Calculated properties

1. barium magnesium tungstate in I4/mmm: r2SCAN meta-GGA mean atomic volume 13.4 Å³/atom; vs experiment: Ba2MgWO6 (Fm-3m): volume 13.35 Å³/atom (diffraction)
2. shandite-type In2Ni3Se2, under uniaxial strain of +0.5% in the [1-100] direction: PET-OMAD-S (machine-learned potential) mean atomic volume 16.6 Å³/atom
3. RuInO4 in P21/c, +1.5% biaxial strain in the (001) plane: PET-OMat-S (machine-learned potential) mean atomic volume 12.3 Å³/atom
4. orthorhombic iron tetraboride, under uniaxial strain of +3% in the [010] direction: r2SCAN meta-GGA mean atomic volume 7.2 Å³/atom; vs experiment: unstrained FeB4 (Pnnm): volume 7.28 Å³/atom (diffraction)
5. MgPb3S6Sn2 in P3m1, -1% (0001) biaxial strain: SG4 mean atomic volume 23.3 Å³/atom
6. Ge3S2Te4 in P3m1, -1% (0001) biaxial strain: r²SCAN+rVV10 mean atomic volume 25.1 Å³/atom
7. BaMoH6 in R-3m: r2SCAN meta-GGA (remark: doubtful: it relaxed to a cell whose proportions differ from the given one's by over 8%) mean atomic volume 11.7 Å³/atom
8. chromium dinitride in P-6m2: HSE06 hybrid DFT mean atomic volume 7.6 Å³/atom
9. Ir3NiCu2 in P4mm: r2SCAN meta-GGA mean atomic volume 12.8 Å³/atom
10. La2TaNbO8 in P-1: r2SCAN meta-GGA mean atomic volume 13.8 Å³/atom
11. Ge2IrNi4Pd in P-4m2: SevenNet-l3i5 (machine-learned potential) mean atomic volume 12.9 Å³/atom
12. Fe3In4 in C2/m, at 12 GPa: DFT (PBEsol) mean atomic volume 16.1 Å³/atom
13. Ni2In-type calcium hydride, unrelaxed symmetry: Cmcm: DFT (PBEsol) mean atomic volume 10.7 Å³/atom; vs experiment: CaH2 (Pnma): volume 12.23 Å³/atom (293 K, diffraction)
14. Ga2O6Rh in Pnnm: DFT (PBEsol) mean atomic volume 10.6 Å³/atom
15. Al4Ba2CuPt in Amm2: r2SCAN meta-GGA mean atomic volume 24.1 Å³/atom
16. As5B6Sb in Pm: GFN1-xTB (tight binding) mean atomic volume 13.6 Å³/atom
17. Au3CuNi8 in P-6m2, at 1.5 GPa: MACE-MPA-0 (machine-learned potential) mean atomic volume 12.9 Å³/atom
18. Co6TaTi in Fm-3m: DFT-LDA mean atomic volume 11.0 Å³/atom
19. BeSe2 in Pnnm, at 2 GPa: optB86b-vdW mean atomic volume 17.3 Å³/atom
20. Au3NbTe4 in P-42m: SevenNet-0 (machine-learned potential) mean atomic volume 30.2 Å³/atom
21. HfNiGeSi in P4/nmm: OFR2 mean atomic volume 15.1 Å³/atom
22. Co2MnNi5 in Cmmm: SevenNet-0 (machine-learned potential) mean atomic volume 11.0 Å³/atom
23. Al7As6P in R3m: r2SCAN meta-GGA mean atomic volume 22.5 Å³/atom
24. calcium indate in R-3m: r²SCAN+rVV10 mean atomic volume 14.8 Å³/atom
25. Ag3Al2Cu3Ni2 in Pm: DFT (PBEsol) mean atomic volume 13.5 Å³/atom
26. Pt3Ru4 in Imm2: DFT (PBEsol) mean atomic volume 14.0 Å³/atom
27. dimanganese nitride in Pnnm, +2% (001) biaxial strain: DFT (PBEsol) mean atomic volume 9.5 Å³/atom
28. half-Heusler GePtTi in F-43m, under uniaxial strain of +0.75% in the [110] direction: rSCAN mean atomic volume 17.5 Å³/atom
29. Cu2CdGeSeS3 in P1, P1 order with 67% unlike pairs: DFT (PBEsol) mean atomic volume 20.2 Å³/atom
30. Au2Ba3P4Zn2 in P-3m1, at 8 GPa: DFT (PBEsol) mean atomic volume 21.6 Å³/atom
31. Ge2La4SSe in Cmmm, at 2 GPa: PET-OMAD-S (machine-learned potential) mean atomic volume 27.1 Å³/atom
32. CdPb2SnTe4 in C2/m: SevenNet-l3i5 (machine-learned potential) mean atomic volume 33.0 Å³/atom